{"compound": "Mg2AgH5", "space_group": "Cmcm", "method": "PBEsol", "m_h* (harmonic average over directions) [m_e]": 0.416}
{"compound": "orthorhombic silver aluminate", "method": "PBEsol", "m_e* [m_e]": 0.36}
{"compound": "Bi2AsS", "space_group": "R-3m", "method": "N12", "electronic density of states near the Fermi level (within about 0.2 eV) [states/eV per atom]": 0.387, "average electron speed at the Fermi level [10⁵ m/s]": 8.805}
{"compound": "ZnIr3W2", "space_group": "P4/mmm", "method": "PBEsol", "computed band gap E_g [eV]": 0.00}
{"compound": "CSi5", "space_group": "C222", "method": "LDA", "remark": "doubtful: it includes the strain energy of another functional's geometry", "ΔE_f [eV atom⁻¹]": 0.19}
{"compound": "Cd2Mg2SeTe3", "space_group": "Amm2", "method": "SOGGA", "median of the optical transition energies [eV]": 4.588}
{"compound": "Al8N4AsP3", "space_group": "Cm", "system": "+0.75% uniaxial strain along [010]", "method": "TPSSh", "computed E_g^dir [eV]": 0.659}
{"compound": "Co3V", "space_group": "P63/mmc", "system": "-3% biaxial strain in the (10-10) plane", "method": "PBEsol", "V/N [Å³/atom]": 10.0, "lab value": "unstrained Co3V (P6/mmm): volume = 11.21 Å³/atom (diffraction)"}
{"compound": "ScY3O6", "space_group": "R3", "method": "HSE06", "computed band gap E_g [eV]": 6.26}
{"compound": "Ag2CdSiS3Te", "space_group": "Pm", "method": "r2SCAN", "m_h* (harmonic average over directions) [m_e]": 0.781, "relative energy E_rel (reference: Cm ordering) [meV per atom]": 3.425}
{"compound": "ZrTa3Pt2Ge4", "space_group": "Cm", "system": "+1% uniaxial strain along [001]", "method": "HSE12+SOC", "computed band gap E_g [eV]": 0.00}
{"compound": "PdNi3Te8", "space_group": "C2/m", "method": "PBEsol", "computed band gap E_g [eV]": 0.00}
{"compound": "CdLiBN2", "space_group": "I-4m2", "method": "HSEsol", "remark": "without LO-TO splitting", "maximum zone-center phonon frequency (no LO-TO splitting) [cm^-1]": 1727}
{"compound": "MoTiCSi", "space_group": "R3m", "method": "r2SCAN", "crystal density [g/cm3]": 5.850, "average nearest-neighbor distance [Å]": 2.245, "a-axis length [Å]": 3.074, "c [Å]": 19.14, "mean bond length between the Mo site and its 3 nearest neighbours [Å]": 2.121}
{"compound": "Ni5Fe3", "space_group": "R-3m", "system": "at 2.5 GPa", "method": "r2SCAN", "net magnetic moment μ [μB per atom]": 1.50}
{"compound": "C2HgN2Se2", "space_group": "P21/c", "system": "-3% uniaxial strain along [010]", "method": "HSE06+BSE", "E_B of the lowest-lying direct exciton [eV]": 0.963, "spectral position of the lowest-energy bright exciton [eV]": 2.634}
{"compound": "GaZr4SiC2", "space_group": "P-6m2", "system": "+1.2% biaxial strain in the (10-10) plane", "method": "r2SCAN", "computed band gap E_g [eV]": 0.00}
{"compound": "IrY4S3", "space_group": "Cmmm", "method": "TM", "remark": "doubtful: it includes the strain energy of another functional's geometry", "ΔE_f [eV atom⁻¹]": -1.73}
{"compound": "WReS4", "system": "sheet", "method": "LDA", "electronic density of states near the Fermi level (within about 0.2 eV) [states/eV per atom]": 0.464}
{"compound": "InNiY2", "space_group": "P21/m", "method": "r2SCAN", "crystal density [g/cm3]": 6.319, "average nearest-neighbor distance [Å]": 2.819, "a-axis length [Å]": 6.133, "b-axis lattice constant [Å]": 4.802, "c [Å]": 6.813, "β angle of the conventional unit cell [degrees]": 113.0}
{"compound": "Pt6Ti2B", "space_group": "Fm-3m", "method": "PBEsol", "electronic density of states near the Fermi level (within about 0.2 eV) [states/eV per atom]": 1.526, "spin polarization near E_F [%]": 11.70, "highest spin moment of any atom [μ_B]": 0.197}
{"compound": "tin disulfide", "space_group": "Fd-3m", "system": "+3.6% shear strain between [001] and [110]", "method": "HSE06", "average nearest-neighbor distance [Å]": 2.559, "shortest S nearest-neighbour distance [Å]": 2.550, "maximum distance from S to its first-shell neighbors [Å]": 2.581}
{"compound": "Co3PdGeSi3", "space_group": "R3", "system": "at 20 GPa", "method": "optB88-vdW", "V/N [Å³/atom]": 11.2}
{"compound": "CdAg2SiS2Se2", "space_group": "C2", "system": "-0.8% uniaxial strain along [010]", "method": "MGGAC", "computed E_g^dir [eV]": 1.752}